{"formula": "AlAsPSb", "sg": "Cc, monoclinic", "xc": "GGA-PBEsol", "cell volume per atom [A^3/atom]": 21.9}
{"formula": "F3LiMg", "sg": "Cmcm, orthorhombic", "xc": "PET-MAD-S 1.6 (machine-learned potential)", "cell volume per atom [A^3/atom]": 9.7}
{"formula": "C2HfSi", "sg": "P3m1, trigonal", "xc": "GGA-PBEsol", "cell volume per atom [A^3/atom]": 12.9}
{"formula": "BInN2", "sg": "P-6m2, hexagonal", "xc": "optB86b-vdW", "cell volume per atom [A^3/atom]": 14.3}
{"formula": "wurtzite CdS", "sg": "P63mc", "case": "-1.2% biaxial strain in the (11-20) plane", "observed": "unstrained CdS (P63mc): volume = 25.12 Å³/atom (diffraction)", "xc": "DFT-LDA", "cell volume per atom [A^3/atom]": 23.5}
{"formula": "GeHfO8Sn2", "sg": "Pmmm, orthorhombic", "case": "+0.8% equibiaxial strain in (100)", "xc": "r2SCAN meta-GGA", "cell volume per atom [A^3/atom]": 11.7}
{"formula": "GeTa", "sg": "F-43m, cubic", "xc": "r2SCAN meta-GGA", "cell volume per atom [A^3/atom]": 24.5}
{"formula": "AsO4P", "sg": "Pnma, orthorhombic", "case": "-3% equibiaxial strain in (100)", "observed": "unstrained AsO4P (Pnma): volume = 12.71 Å³/atom (diffraction)", "xc": "PET-MAD-S 1.6+D3(BJ) (machine-learned potential)", "cell volume per atom [A^3/atom]": 12.1}
{"formula": "Ge2Ti", "sg": "Immm, orthorhombic", "observed": "Ge2Ti (Fddd): volume = 15.97 Å³/atom (diffraction)", "xc": "PET-OMat-S (machine-learned potential)", "cell volume per atom [A^3/atom]": 16.3}
{"formula": "Fe2Mn3NaO8", "sg": "R3m, rhombohedral", "xc": "PBE+U", "cell volume per atom [A^3/atom]": 11.5}
{"formula": "AuLiNa6S4", "sg": "C2/m, monoclinic", "xc": "GGA-PBE", "cell volume per atom [A^3/atom]": 23.6}
{"formula": "ZnO", "sg": "P42/mnm", "observed": "ZnO (P63mc): volume = 11.90 Å³/atom (293 K, diffraction)", "xc": "rigid-ion Morse (force field)", "cell volume per atom [A^3/atom]": 12.1}